First-principles data

the scandium bismuth gallium oxide ScBi2GaO6 (R-3) (biaxially strained by -3% in the (0001) plane, cell otherwise fixed) was studied in PBEsol, where its energy relative to the unstrained cell equals 27.29 meV/atom and its mean in-plane stress, positive in tension equals -12.10 GPa. Within GFN1-xTB (tight binding), the gallium aluminum arsenide GaAlAs2 (R3m) (biaxial ε_∥ = -0.8%, (0001) plane) is found to have a volume of 22.6 Å³/atom. Within PBE, spinel MgV2O4 (Fd-3m) (remark: not the ground state) is found to have a magnetic moment of 0.57 μB/atom. Within PBE+D3(BJ), the hafnium zirconium sulfide HfZrS4 (C2/m) (remark: doubtful) is found to have an electron effective mass of 0.56 m_e. Within PET-OMat-S+D3(BJ) (machine-learned potential), Se (P3121) (-3% biaxial strain in the (0001) plane) is found to have a lowest optical phonon at the zone centre (negative if imaginary) of 116.9 cm⁻¹. Within PET-OMat-S (machine-learned potential), CsCl-type MgAu (biaxial ε_∥ = +3%, (111) plane) is found to have a volume of 18.8 Å³/atom. In the lab, unstrained MgAu (Pm-3m) shows a volume of 17.31 Å³/atom (diffraction). the lithium indium telluride LiInTe2 (P3m1) was studied in PBE+D3(BJ), where its formation energy equals -0.52 eV/atom. Sn3C2Ge (P3m1) was studied in RPBE, where its density of states within about 0.2 eV of the Fermi level equals 0.219 states/eV per atom. Within LDA, BaCaTi2O6 (I-42m) is found to have a formation energy of -3.52 eV/atom. NaCl-type ScBi was studied in PET-OMat-S (machine-learned potential), where its shear modulus (Hill average) equals 25.99 GPa, its Young's modulus (Hill average) equals 67.64 GPa, its elastic constant C11 equals 123.8 GPa, its elastic constant C12 equals 23.24 GPa and its elastic constant C44 equals 16.16 GPa. Within PBEsol+D4, hexagonal Na3Bi (P6_3/mmc) is found to have a volume of 30.1 Å³/atom. cubic SrZrO3 (Pm-3m) was studied in PBEsol, where its volume equals 14.1 Å³/atom. As measured, SrZrO3 (Pnma) has a volume of 13.79 Å³/atom (diffraction). Within PET-OMat-S (machine-learned potential), the tantalum niobium molybdenum carbide Ta2NbMo2C5 (I4/mmm) (biaxial ε_∥ = -2%, (001) plane) is found to have an energy relative to the unstrained cell of 20.93 meV/atom and a mean in-plane stress, positive in tension of -16.23 GPa. A two-dimensional structure of SnSSe (biaxially strained in plane by -1.6%) was studied in PBE, where its lowest optical phonon at the zone centre (negative if imaginary) equals 128.4 cm⁻¹. InBN2 (P3m1) (at the lattice parameters of GaBN2) was studied in WC, where its calculated smallest direct gap equals 1.454 eV. Mg6S4TeSe (P3) was studied in PBE (remark: doubtful), where its hole mass (harmonic mean over directions) equals 0.720 m_e. Within PBEsol, t-LaVO4 (biaxial ε_∥ = +1%, (100) plane) (remark: doubtful) is found to have a hole mass (harmonic mean over directions) of 1.466 m_e. intermetallic Au2CuSn3 (Cmc2_1) (biaxial ε_∥ = +1%, (001) plane) was studied in PBE, where its longest distance from Au to its first shell of neighbours equals 3.037 Å and its strain normal to the (001) plane equals -0.620 %. Within r2SCAN, β-SiC (biaxial ε_∥ = -1.5%, (110) plane) is found to have a calculated smallest direct gap of 4.907 eV. In the lab, unstrained SiC (cubic, F-43m) shows a smallest direct gap of 6.0 eV (300 K). AuGa2 (Fm-3m) was studied in optB86b-vdW, where its bulk modulus equals 76 GPa. intermetallic TiNiCuGa (P4mm) was studied in MACE-MPA-0 (machine-learned potential), where its formation energy equals -0.27 eV/atom. Within SevenNet-0 (machine-learned potential), intermetallic Sc4LiPb (P-6m2) is found to have an elastic constant C44 of 7.52 GPa. In2GaAlSb4 (Cm) was studied in SevenNet-0 (machine-learned potential), where its volume equals 33.3 Å³/atom. NiNb2Se6 (P42/mnm) was studied in PBE, where its volume equals 22.3 Å³/atom.